We ran DFT-r2SCAN on ordered Nb₂WSi₁.₅Ge₀.₅ in Amm2, no. 38 and found that its B0 is 220 GPa.
When Au₄RhSc₅ in P4/mmm, no. 123 is calculated with PET-OMat-S (machine-learned potential), the B0 is 109 GPa.
We ran DFT-PBEsol on Al₃Fe₂Mn in P4/mmm, no. 123 and found that its B0 is 175 GPa.
When MgRh4Ge6 in I-42m is calculated with DFT-PBEsol, the B0 is 146 GPa.
We ran MACE-MPA-0 (machine-learned potential) on InCuPdTi in F4̄3m, no. 216 and found that its B0 is 124 GPa.
We ran DFT-PBEsol on Zr₃N₂ in Immm, no. 71 and found that its B0 is 194 GPa.
We ran PET-OMAD-S (machine-learned potential) on Ir₂Hf₂La in I4/mmm, no. 139 and found that its B0 is 133 GPa.
When WSeS in Cm is calculated with GFN1-xTB (tight binding) (remark: doubtful: it relaxed to a cell whose proportions differ from the given one's by over 8%), the B0 is 59 GPa.
When Mn₅Nb₄Zr in P4/mmm, no. 123 is calculated with DFT-PBEsol, the B0 is 221 GPa.
We ran DFT-r2SCAN on ordered AgAlS₀.₅Te₁.₅ in C2, no. 5 and found that its B0 is 50 GPa.
When Bi₂Pd₄InSb in Imm2, no. 44 is calculated with DFT-r2SCAN, the B0 is 104 GPa.
When Pd7Ag2 in P-31m is calculated with EAM (force field), the B0 is 171 GPa.
We ran DFT-HSE06 on BeMg₃Po₄ in P4̄3m, no. 215 and found that its B0 is 36 GPa.
We ran PET-MAD-S 1.6+D3(BJ) (machine-learned potential) on CaPS3 in R-3 and found that its B0 is 25 GPa.
When Na₃Ba₃PBi₂ in P6̄2m, no. 189 is calculated with MACE-MPA-0 (machine-learned potential), the B0 is 30 GPa.
We ran MACE-MPA-0 (machine-learned potential) on Ag3CuAl3 in I4mm (remark: doubtful: it relaxed to a cell whose proportions differ from the given one's by over 8%) and found that its B0 is 85 GPa.
When Ca2IrO4 in Cmmm is calculated with DFT-PBEsol, the B0 is 108 GPa.
When Ir₂Sc₄Si in R3̄m, no. 166 is calculated with DFT-PBEsol, the B0 is 126 GPa.
When Cd₂BeMgTe₄ in Cm, no. 8 is calculated with DFT-PBEsol, the B0 is 43 GPa.
We ran Stillinger-Weber (force field) on ordered Cd₀.₄Hg₀.₂Zn₀.₄Se in R3m, no. 160 and found that its B0 is 58 GPa.
We ran rigid-ion Morse (force field) on calcium titanate-type Al₂MgO₄ and found that its B0 is 233 GPa. When Al2MgO4 (Cmcm) is measured, the bulk modulus is 204 GPa (powder, X-ray diffraction in a helium-loaded diamond anvil cell).
We ran DFT-PBEsol on Pd4NiPt4 in I4/mmm and found that its B0 is 239 GPa.
When Ti₃TaNb₂Hf₂C₈ in P1, no. 1 is calculated with MACE-MPA-0 (machine-learned potential), the B0 is 287 GPa.
When Al6NAsSb4 in C2 is calculated with DFT-PBEsol, the B0 is 68 GPa.
When Nb4CoRu3Al2 in C2 is calculated with PET-OMat-S (machine-learned potential), the B0 is 188 GPa.
We ran EAM (force field) on AlCuNi₂ in I4̄m2, no. 119 and found that its B0 is 78 GPa.
We ran MACE-MPA-0 (machine-learned potential) on Cu₃Ni₂Pt in Cm, no. 8 and found that its B0 is 165 GPa.
When CdCo₂Si in Cmmm, no. 65 is calculated with SevenNet-0 (machine-learned potential), the B0 is 186 GPa.
We ran DFT-r2SCAN on ordered Mg₀.₅Zn₁.₅La in P4/mmm, no. 123 and found that its B0 is 46 GPa.
We ran PET-OMAD-S (machine-learned potential) on Al₈Ga₃InAs₁₂ in Cm, no. 8 and found that its B0 is 65 GPa.
We ran DFT-PBEsol on Zn₂Pd₂Ba in Fmmm, no. 69 and found that its B0 is 64 GPa.
We ran MACE-MPA-0 (machine-learned potential) on In₂PdSc in Cmcm, no. 63 and found that its B0 is 85 GPa.